Computed values

formula; space group; system; functional; result
bismuth indate; I4/m; -; DFT (r2SCAN); "modulus of rigidity (G) 18 GPa; E-modulus 48 GPa"
CaY7Ag2GeSi6As3; R3m; pH: 1; a Pourbaix diagram (r2SCAN, with tabulated energies of ions and oxides); "Pourbaix decomposition energy at pH 1 and 0.7 V 5.24 eV per atom; fraction of atoms, not counting oxygen and hydrogen, that pass into solution or the gas phase at pH 1 and a potential of 0.7 V 100 %; Pilling–Bedworth ratio for the O-containing solids formed at pH 1 and 0.7 V 0.0"
Ti3Ge; I-4; -; DFT (r2SCAN); ΔEf -0.49 eV per atom
BiAlO3; R-3; -; DFT (r2SCAN); magnetization M 0.00 μB per atom
ErSnTe; P4/nmm; -; DFT-PBEsol; K0 65 GPa
V6CN; P-1; -; DFT (r2SCAN); ΔEf -0.58 eV per atom
BaAg5Al7; Imm2; -; DFT (r2SCAN); magnetization M 0.00 μB per atom
Hg2CdZnSe4; I-4; -; r2SCAN+rVV10; "density 6.88 g/cc; formation energy ΔEcp relative to the most competing phases 19 meV atom⁻¹; cohesive energy 2.41 eV per atom"
CdZn3Sn4N8; P-4; -; DFT (r2SCAN); cell volume per atom 14.0 Å^3/atom
Ca4V2O9; P21/c; -; r2SCAN+U; K0 67 GPa
NaLiHfZr3N6; P3112; -; DFT-PBEsol; magnetization M 0.00 μB per atom
TaNi12In2Te2; I4mm; -; DFT (r2SCAN); theoretical bandgap energy 0.00 eV
TiFeCo; Imma; -; DFT (r2SCAN); "root-mean-square Fermi speed ⟨v_F²⟩^(1/2) 2.70 10⁵ m/s; plasma energy along the a direction 3.78 eV; b-axis plasma frequency 3.73 eV; unscreened plasma frequency along c 3.54 eV"
rutile GeO2; P42/mnm; (210) surface; DFT (r2SCAN); surface energy σ 1.42 J/m2
Cu2SiSe2S; Cmc21; -; HSE06+D3; ΔEf -0.43 eV per atom
η-Ti4Cu2O; -; (311) facet; DFT (r2SCAN); surface energy σ 2.20 J/m2